Computed values

1. ferroelectric orthorhombic hafnium oxide: PBEsol0 calculated smallest valence-to-conduction band gap at the same k-point 6.988 eV; vs experimental value: HfO2 (monoclinic, P21/c): smallest direct gap = 5.61 eV (powder, 300 K, diffuse reflectance)
2. orthorhombic zinc germanium nitride: PBE+D3(BJ) calculated smallest valence-to-conduction band gap at the same k-point 1.955 eV; vs experimental value: band gap = 3.3 eV (orthorhombic, direct)
3. Cu7InO4 [C2/m, #12]: HSE06+D3(BJ) calculated smallest valence-to-conduction band gap at the same k-point 1.342 eV
4. AgBiClP, sheet, +1% equibiaxial in-plane strain: PBEsol (remark: doubtful: the gap is so narrow that the bands may be crossed or inverted) calculated smallest valence-to-conduction band gap at the same k-point 0.757 eV
5. cubic strontium titanate [Pm-3m, #221]: HSE06 calculated smallest valence-to-conduction band gap at the same k-point 3.631 eV; vs experimental value: smallest direct gap = 3.75 eV (perovskite, ellipsometry)
6. wurtzite zinc sulfide, -1.5% (0001) biaxial strain: PBE calculated smallest valence-to-conduction band gap at the same k-point 2.094 eV; vs experimental value: unstrained ZnS (2H, P63mc): band gap = 3.91 eV (2 K, gap at Gamma)
7. NbO8TaY2 [C2, #5], [010] axis strained uniaxially by +1.5%: HSE06@PBE calculated smallest valence-to-conduction band gap at the same k-point 5.966 eV
8. rutile germanium dioxide, +1.5% (001) biaxial strain, out-of-plane dimension fixed: LDA (VWN) calculated smallest valence-to-conduction band gap at the same k-point 0.858 eV; vs experimental value: unstrained GeO2 (rutile, P42/mnm): band gap = 4.68 eV